Computed values

HSE06 predicts that Co₄Nb₃Ge₄ [Immm, #71] has an E_form of -0.20 eV/atom. BLYP predicts that Au₅Cr₃ [Cmmm, #65] (remark: not the ground state) has a density of states within about 0.4 eV of the Fermi energy of 0.834 states/eV per atom, a degree of spin polarisation around E_F of 43.94 % and a maximum spin magnetic moment on a single atom of 3.746 μB. BEEF-vdW gives Au₂SiSb₅Se₆ [Cm, #8] (far configuration) a density of states within about 0.4 eV of the Fermi energy of 0.336 states/eV per atom. N12 predicts that a neutral B interstitial in Rh4Sn3Sb [Pm] (32-atom cell) has a density of states within about 0.4 eV of the Fermi energy of 0.363 states/eV per atom. PBEsol gives KLaHfZrO6 [Cm] an electron effective mass m* of 0.57 m_e. PBEsol predicts that the (100) Pd₈Mn surface [I4/mmm, #139] (d_slab = 8.2 Å) has a density of states within about 0.2 eV of the Fermi energy of 1.528 states/eV per atom, a degree of spin polarisation around E_F of 4.27 % and a maximum spin magnetic moment on a single atom of 3.941 μB. PET-OMAD-S (machine-learned potential) gives Sc3Ru2Ir [P4/mmm] an atomic volume of 15.9 Å^3/atom. PBEsol gives the neutral Scᵢ defect in GaSc₂Y₂N₅ [R3̄m, #166] (relative to the pure elements, supercell of 30 atoms) (remark: doubtful: the cell, or its vacuum, may be too small for this result) a formation energy E_f of 1.34 eV. PBEsol predicts that the P_Se defect (next to 6 Pb) in SnPb₄S₃Se₂ [Cm, #8] (substituted fraction x = 1/6) has a theoretical HOMO-LUMO energy gap ΔE_HL of 0.000 eV. HISS predicts that the (100) LaMgNO surface [Pca2₁, #29] (d_slab = 11.4 Å) has an electron affinity of 1.36 eV. PET-MAD-S 1.6 (machine-learned potential) gives Al₃Ca₂ [Fdd2, #43] a compression modulus of 43 GPa. r2SCAN predicts that the (100) GaAg₃Sr surface [I4mm, #107] (d_slab = 7.0 Å) has a work function of 3.76 eV. PBEsol predicts that the Hf_Nb defect (site 1 of 2) in IrNb [Pmma, #51] (substituted fraction x = 1/12) has a density of states within about 0.4 eV of the Fermi energy of 0.860 states/eV per atom. PBEsol+DMFT predicts that the (101) surface of Fe3Pt2 [I4/mmm] (7.9 Å film) has a highest long-lived on-site d-electron moment in the paramagnetic (PM) phase of 2.873 μB and a maximum equal-time d-shell moment of 3.019 μB. rev-vdW-DF2 predicts that a neutral Hf vacancy (next to 4 Hf and 12 Zn) in ScHf3Zn8 [P3m1] (36-atom cell, from the pure elements) (remark: doubtful: it includes the strain energy of another functional's geometry) has a formation energy E_f of 1.92 eV. PET-OMat-S (machine-learned potential) predicts that a neutral Ga vacancy in MgPd2Ga [P4/mmm] (32-atom cell, from the pure elements) (remark: doubtful: it relaxed to a cell whose proportions differ from the given one's by over 8%) has a formation energy E_f of 1.47 eV. HSE06 gives the neutral In_Ga defect (site 1 of 3) in Ga₅InP₆ [P2, #3] (relative to the pure elements, supercell of 24 atoms) (remark: doubtful: it includes the strain energy of another functional's geometry) a formation energy E_f of 0.59 eV. LC-ωPBE predicts that Cl substituting for F (site 3 of 3) in Mg2AgF5 [Cmcm] (1 in 30) has a theoretical widest gap in the density of states around E_F of 9.718 eV and a theoretical HOMO-LUMO energy gap ΔE_HL of 9.718 eV. LDA gives CrSeBr [P3m1] (remark: doubtful) an electron effective mass m* of 1.47 m_e. DD-RSH-CAM+SOC gives the Bi_Sb defect in ordered GaP₀.₇₅Sb₀.₂₅ [Amm2, #38] (substituted fraction x = 1/4) a theoretical widest gap in the density of states around E_F of 0.454 eV and a theoretical HOMO-LUMO energy gap ΔE_HL of 0.454 eV. PET-OMat-S (machine-learned potential) gives LiHfZrN3 [C2/m] a G_VRH of 70.28 GPa, a VRH-averaged elastic modulus E of 178.8 GPa, a highest Γ-point phonon frequency of the simulation cell of 669.8 cm^-1, a mixing energy relative to LiHf₂N₃ and LiZr₂N₃ in the P3̄m1 structure of 1.150 meV per atom, an isotropic Poisson ratio (VRH) of 0.272 and a longitudinal sound velocity v_l (polycrystalline) of 5.474 km/s. PBEsol predicts that V2WSi5Ge [C2] has an E_form of -0.46 eV/atom. PBEsol gives Th₃N₄ [R3̄m, #166] a theoretical widest gap in the density of states around E_F of 1.312 eV and a theoretical HOMO-LUMO energy gap ΔE_HL of 1.312 eV. Measurements on it find a band gap of 1.7 eV. HISS predicts that the neutral V_N defect (next to 2 Ti and 4 Zr) in TiZr₂N₂ [C2/m, #12] (supercell of 30 atoms) has a density of states within about 0.4 eV of the Fermi energy of 0.311 states/eV per atom. SOGGA gives Co8Ni3 [C2/m] a net magnetic moment μ of 1.38 μ_B/atom. EV93 gives the P_Ge defect (site 4 of 8) in ordered Sn₀.₁₈₇₅Si₀.₃₁₂₅Ge₀.₅ [R3m, #160] (x_P = 12.5%) a density of states within about 0.4 eV of the Fermi energy of 0.106 states/eV per atom. LDA predicts that the (111) L12 Pd₃Y surface (d_slab = 9.4 Å) (remark: doubtful: it includes the strain energy of another functional's geometry) has a surface energy σ of 1.76 J/m^2. PET-MAD-S 1.6 (machine-learned potential) predicts that a neutral Hg-on-Cd antisite (site 3 of 5) in Cd5Hg2ZnS8 [P1] (32-atom cell, from the pure elements) has a formation energy E_f of 1.23 eV. PET-OMat-S (machine-learned potential) predicts that the (311) surface of α′-Ag3In [Pm-3m] (3.7 Å film) has a surface energy σ of 0.71 J/m^2. HSE06 predicts that the Ca_Sr defect in Ru₂SrGeP [I4mm, #107] (x_Ca = 20%) has a density of states within about 0.4 eV of the Fermi energy of 0.331 states/eV per atom. LDA gives Ba2TiRuO6 [P4/mmm] a density of states within about 0.4 eV of the Fermi energy of 0.378 states/eV per atom and a maximum spin magnetic moment on a single atom of 0.003 μB. r2SCAN+SOC gives TiTaNb2N4 [P4mm] a density of states within about 0.4 eV of the Fermi energy of 0.422 states/eV per atom.